Simulation summary

[DFT-PBEsol] L12 Fe3Ge: DOS near EF (about ±0.2 eV) = 0.750 states/eV per atom, Fermi-surface average of vF = 2.438 10⁵ m/s, spin polarization near EF = -62.51 %, maximum atom-resolved spin moment = 2.099 μB [measured: ordered moment 2.2 μB (for Fe, by magnetisation measurements)]
[DFT-PBE] Pd2CoFe(1 1 0) surface (No. 47), slab thickness = 8.7 Å: DOS near EF (about ±0.2 eV) = 0.940 states/eV per atom, spin polarization near EF = -72.05 %, maximum atom-resolved spin moment = 3.086 μB